Computed values

Mg2AlNbO6 (No. 146), 54% unlike-species pairs, R3 ordering | PBE | ρ 4.193 g/cm^3 | mean distance to the closest neighbouring atom 1.926 Å | a 5.105 Å | c lattice constant 27.85 Å
cubic double perovskite Sr2NiWO6, -2.4% (111) biaxial strain | LDA | magnetic moment per atom 0.2 μ_B/atom
Cs2CdSe2O6 (R-3m), +1.5% biaxial strain in the (10-10) plane, other dimensions held | PBE | computed band gap 3.9 eV
wurtzite AlSb (P63mc) | HSE06@PBE | computed minimum direct band gap 1.497 eV [measured: AlSb (zincblende, F-43m): smallest direct gap = 2.3 eV (0 K, at zone centre)]
Hf2GeSiO8 (No. 35) | GLLB-SC | directionally averaged hole effective mass (harmonic mean) 2.112 m₀
PbNaO2 (No. 123) | PBE | electronic density of states near the Fermi level (within about 0.2 eV) 0.196 states/eV per atom | avg. Fermi velocity vF 7.120 10⁵ m/s
Ga2NP (No. 156) | PET-MAD-S 1.6 (machine-learned potential) | formation energy -0.3 eV/atom
39R-SiC (R3m), +1.5% biaxial strain in the (0001) plane | Tersoff (force field) | E(ε) − E(0) 8.355 meV/atom | average in-plane normal stress (+ tensile, − compressive) 8.384 GPa
LiMnF3 (No. 182) | r2SCAN (remark: not the ground state) | computed band gap 3.4 eV
SnGe4Se5 (No. 8), -2% (001) biaxial strain | PBEsol | V/N 22 Å³ per atom
TiS2 (No. 205) | LDA | θD from elastic constants 406.4 K [measured: TiS2 (P-3m1): Debye temperature = 234 K (calorimetric, from T^3 term below 7 K, low-temperature heat capacity)]
bcc Mo, 5 GPa | PBE+rVV10L | V/N 15 Å³ per atom [measured: Mo (Im-3m) at ambient pressure: volume = 15.58 Å³/atom (diffraction)]
LaAg2Al3 (No. 191) | PBEsol | B0 93 GPa
Cs2Te (No. 225) | PBE | V/N 61 Å³ per atom
Fe5Pt3Ni4 (No. 6), -2.4% (001) biaxial strain | EAM (force field) | E(ε) − E(0) 12.78 meV/atom | average in-plane normal stress (+ tensile, − compressive) -7.374 GPa
ReNi2Zn (No. 47) | optB88-vdW | electronic density of states near the Fermi level (within about 0.2 eV) 0.791 states/eV per atom | avg. Fermi velocity vF 2.638 10⁵ m/s | G_Hill 71.73 GPa | VRH Young's modulus 193.2 GPa | Poisson's ratio (Hill) 0.346 | longitudinal wave velocity of the polycrystalline aggregate 4.979 km s⁻¹
LiAgCl2 (No. 166), +1.6% [1-100] uniaxial strain | optB88-vdW | E(ε) − E(0) 0.438 meV/atom | stress along the uniaxial loading direction (positive for tension) 0.441 GPa
Rb2Pd3CrO6 (No. 166) | PBE+U | magnetic moment per atom 0.2 μ_B/atom
SbTaCl8 (Cmmm), at 1 GPa | optB88-vdW | electron effective mass 0.55 m₀
9R Li | PBEsol | ρ 0.569 g/cm^3 | mean distance to the closest neighbouring atom 3.047 Å | a 3.047 Å | c lattice constant 22.67 Å | closest interatomic contact involving lithium 3.047 Å [measured: a = 3.101, c = 22.765 Å (20 K, diffraction); Li (Im-3m): density = 0.53 g/cm³]
MoS3 (No. 11) | HSE06 | computed band gap 1.0 eV
ScInN2 (No. 166), ε_biax = +3.6% in the (0001) plane, all other strains zero | PBEsol | E(ε) − E(0) 43.03 meV/atom | average in-plane normal stress (+ tensile, − compressive) 15.12 GPa
Ni3Cu (No. 65) | PBE | magnetic moment per atom 0.4 μ_B/atom
TiSiC2 (No. 186), ε = -4.5% along [1-100], all other strain components zero | PBE | lowest optical-branch frequency at the BZ center (negative for an imaginary mode) 80.21 cm^-1
Ta2NbMoCo8 (No. 156), ε = +1.6% along [0001], all other strain components zero | PBEsol | electronic density of states near the Fermi level (within about 0.4 eV) 1.533 states/eV per atom | spin polarisation near the Fermi level -11.76 % | maximum site-projected spin moment 1.069 Bohr magnetons
KYPb2O6 (No. 121) | PBEsol | V/N 14 Å³ per atom
LiCoOSe (No. 160), 6 GPa | LDA | computed minimum direct band gap 0.490 eV
YSc4GaN6 (No. 8), +1% (100) biaxial strain | r2SCAN | a 10.20 Å | b lattice parameter 4.604 Å | c lattice constant 6.506 Å | ρ 4.877 g/cm^3 | mean distance to the closest neighbouring atom 2.187 Å | minimum distance from N to its nearest neighbors 2.142 Å
WMoSe4 (No. 59), +0.5% [010] uniaxial strain | GFN1-xTB (tight binding) | computed band gap 1.3 eV [measured: Mo0.5W0.5Se2 (monolayer, P63/mmc): optical gap = 1.63 eV (monolayer, 12 K, photoluminescence)]
GeSn2C3 (No. 156), 8 GPa | rev-vdW-DF2 | change in cell volume -8.507 %
TiSb (No. 194), wurtzite starting geometry | PBE | formation energy -0.1 eV/atom [measured: formation enthalpy = -140.6 kJ/mol (combustion calorimetry)]
SnGeO4 (No. 65), ε_biax = +2% in the (001) plane, all other strains zero | PBEsol+D3(BJ) | E(ε) − E(0) 10.56 meV/atom | average in-plane normal stress (+ tensile, − compressive) 7.245 GPa